compound & symmetry & case & functional & remark & result & measured \\
\hline
TaPtS2Se2 & P-3m1 & on the lattice of VPtS2Se2 & revPBE & - & theoretical energy gap 0.00 eV & - \\
ordered MnCoSi₀.₇₅Ge₀.₂₅ & No. 6 & - & PBE & - & average volume per atom 12.2 A^3/atom & - \\
Ga2Al2SbAs3 & Fmm2 & at 3 GPa & HSE06@PBE & - & theoretical energy gap 1.38 eV & - \\
ordered Si₀.₅Ge₀.₅ & No. 6 & - & PBEsol & - & lowest zone-centre optic mode frequency (negative when imaginary) 62.53 cm^-1 & - \\
ordered Hf₀.₂₅Ti₀.₇₅Si₀.₇₅Ge₀.₂₅ & No. 6 & - & PET-OMAD-S (machine-learned potential) & - & VRH shear modulus G 86.92 GPa; polycrystalline Young's modulus (Hill) 216.3 GPa; VRH Poisson's ratio 0.244; polycrystalline longitudinal sound velocity 6.304 km/s; speed of sound (shear waves, polycrystal) 3.666 km/s; θ_D from the mean sound velocity 487.0 K & - \\
Hg2SSe & P3m1 & - & SevenNet-0 (machine-learned potential) & - & incompressibility 44 GPa & - \\
Ga₃N₂P & No. 156 & - & PET-OMat-S (machine-learned potential) & - & formation energy per atom -0.26 eV atom⁻¹ & - \\
InAlP2 & P3m1 & - & PBE & - & ρ 3.601 g/cm^3; nearest-neighbor distance averaged over all atoms 2.432 angstrom; lattice parameter a 4.038 angstrom; unit-cell parameter c 6.654 angstrom; average distance from the In site to its 4 nearest neighbors 2.539 angstrom & - \\
PtAg₅ & No. 164 & - & MACE-MPA-0 (machine-learned potential) & - & formation energy per atom -0.01 eV atom⁻¹ & - \\
H₂ZnO₂ & - & nanosheet & HSE06 & - & EA 1.12 eV & - \\
CsLiCrO₄ & No. 216 & - & PBE+U & doubtful & hole effective mass m_h* harmonically averaged over directions 2.886 m₀ & - \\
ordered Hf₀.₂₅Zr₀.₇₅O₂ & No. 65 & - & r2SCAN & - & theoretical energy gap 4.15 eV & - \\
V₂O₅ & No. 59 & - & LDA & - & electron effective mass 1.94 m₀ & - \\
In3Sn & Cmmm & +1.5% biaxial strain in the (010) plane, other dimensions held & PBE & - & DOS within ~0.2 eV of E_F 0.483 states/eV per atom; mean Fermi speed 9.433 10⁵ m/s; total energy per atom referenced to zero strain 3.442 meV/atom; direction-averaged in-plane stress σ_ip (positive for tension) 1.253 GPa & - \\
ordered BaZr₀.₅Ti₀.₅O₃ & No. 123 & +1.2% biaxial strain in the (001) plane & rigid-ion Morse (force field) & - & total energy per atom referenced to zero strain 3.981 meV/atom; direction-averaged in-plane stress σ_ip (positive for tension) 3.762 GPa & - \\
3C-SiC & F-43m & at 4 GPa & GW (G0W0 from PBEsol) & - & theoretical direct band gap 5.618 eV & SiC (3C, F-43m) at ambient pressure: smallest direct gap = 6.0 eV (298 K) \\
CaFeOS & Cmc21 & - & PBE & - & maximum first-shell S–neighbour separation r_max 2.341 angstrom & - \\
ordered ScIn₀.₅Ga₀.₅O₃ & No. 146 & - & SevenNet-l3i5 (machine-learned potential) & - & average volume per atom 11.8 A^3/atom & - \\
tetragonal AgGaS₂ & - & - & PBE & - & average volume per atom 22.4 A^3/atom & volume = 21.30 Å³/atom (diffraction) \\
WP2 & C2/m & +3% uniaxial strain along [010], other dimensions held & PBE & - & DOS within ~0.2 eV of E_F 0.321 states/eV per atom & - \\
ScBiAl₂O₆ & No. 146 & - & PBE & - & ρ 6.251 g/cm^3; nearest-neighbor distance averaged over all atoms 1.972 angstrom; lattice parameter a 5.273 angstrom; unit-cell parameter c 13.37 angstrom; average distance from the Al site to its 3 nearest neighbors 1.901 angstrom & - \\
Ti₂MoCu₃ & No. 156 & at 15 GPa & PBEsol & - & DOS within ~0.2 eV of E_F 0.914 states/eV per atom & - \\
δ-WN & No. 187 & +3% biaxial strain in the (0001) plane & PBE & without LO-TO splitting & highest phonon wavenumber at q = 0 (without LO–TO splitting) 433 cm^-1 & - \\
Ru₃Co & No. 25 & - & LDA & - & DOS within ~0.2 eV of E_F 1.050 states/eV per atom; maximum local spin moment 0.000 μB & - \\
lithium niobate-type FeTiO₃ & - & - & PBEsol & doubtful & maximum local spin moment 3.315 μB & FeTiO3 (R-3): ordered moment = 4 μB (for Fe, approximate, neutron diffraction) \\
NaCl-type BaS & - & - & PBE & - & incompressibility 42 GPa & bulk modulus = 39.42 GPa (powder) \\
ordered Ga₀.₇₅In₀.₂₅N & No. 38 & - & PBEsol & - & electron effective mass 0.10 m₀ & - \\
HfVTiO6 & P3m1 & at 10 GPa & PBE & - & DOS within ~0.2 eV of E_F 0.278 states/eV per atom; spin polarization near the Fermi level 100 %; maximum local spin moment 1.013 μB & - \\
Hg₃SeTe₂ & No. 44 & - & r2SCAN & - & formation energy per atom -0.20 eV atom⁻¹ & - \\
MnPt₂Pd₉ & No. 164 & - & PBEsol & doubtful & magnetization M 0.46 μB/atom & - \\
NbP & I41md & -3% biaxial strain in the (110) plane & PBEsol & - & theoretical energy gap 0.00 eV & unstrained NbP (non-centrosymmetric tetragonal, I41md): band gap = 0 eV (metallic, no gap) \\
ordered In₀.₁₂₅Ga₀.₆₂₅Al₀.₂₅P & No. 8 & - & PET-OMat-S+D3(BJ) (machine-learned potential) & - & formation energy per atom -0.40 eV atom⁻¹ & - \\